Calculated properties

Q: What does r²SCAN0 give for LaScO3 (R-3c)?
A: The calculated band gap E$_g$ is 7.00 eV.
As measured, LaScO3 (Pnma) has a band gap of 6.0 eV (onset of optical conductivity).

Q: What does DFT-PBEsol give for the (10-10) surface of ThRhAl (P-62m) (18.4 Å film)?
A: The calculated band gap E$_g$ is 0.00 eV.

Task: estimate the DFT-PBE result for a (11$\bar{2}$0)-oriented Cd1 Se2 Zn1 surface (R3m) (16.8 Å thick).
Answer: calculated band gap E$_g$ 1.16 eV
In the lab, bulk Cd1 Se2 Zn1 (alloy, F-43m) shows a band gap of 2.1 eV (experimental value quoted from Adachi's 2009 compilation).

Q: What does HSE06@PBE give for a (11$\bar{2}$0)-oriented Lu1 O3 Y1 surface (P3m1) (3.6 Å thick)?
A: The calculated band gap E$_g$ is 4.27 eV.